Simulation summary

| compound | space group | functional | result | measured |
|---|---|---|---|---|
| ScTaNb | P3m1 | MS1 | formation energy 0.2 eV/atom | - |
| Cu2HgSnSSe3 | Aem2 | r²SCAN | reflectance at 589 nm 26.89 %; refractive index at 589 nm 2.656; extinction coefficient at 589 nm 1.080; refractive index at 193 nm 2.011; extinction coefficient at 193 nm 1.568 | - |
| TiNbO4 | I-4m2 | r²SCAN | density of states within about 0.2 eV of the Fermi level 0.429 states/eV per atom; spin polarisation near the Fermi level 76.05 %; largest spin moment on one atom 0.498 μB | - |
| In3S4 | R-3m | SCAN+rVV10 | volume 22 Å³/atom | In3S4 (Fd-3m): volume = 22.02 Å³/atom (diffraction) |